We ran PBEsol, on the structure from HSE06, of the electrons alone, at long wavelengths on orthorhombic ordered Mg₀.₇₅Cd₀.₂₅S (Pmn2₁) and found that its n_PBEsol is 2.136 and its Δn (PBEsol) is 0.026. When tetragonal BaTe₂ (I4/mcm) is calculated with PBEsol, on the structure from r2SCAN+rVV10, of the electrons alone, the n_PBEsol is 2.989 and the Δn (PBEsol) is 0.672. We ran PBEsol, on the structure from r2SCAN, of the electrons alone on orthorhombic ordered Ba₂Ge₀.₅Si₀.₅O₂ (Pmn2₁) and found that its n_PBEsol is 2.957 and its Δn (PBEsol) is 0.231. We ran PBEsol, on the structure from r2SCAN+U, of the electrons alone on VSiF6 (R-3) and found that its n_PBEsol is 1.522 and its Δn (PBEsol) is 0.020. When tetragonal SrRa₇O₈ (P4/mmm) is calculated with PBEsol, on the structure from r2SCAN+rVV10, of the electrons alone, the n_PBEsol is 2.089 and the Δn (PBEsol) is 0.003. When perovskite MnRbF₃ is calculated with PBEsol, on the structure from r2SCAN, of the electrons alone, the n_PBEsol is 1.664 and the Δn (PBEsol) is 0.000. In experiments on it, the refractive index is 1.483 (powder, at 589 nm, grain immersion).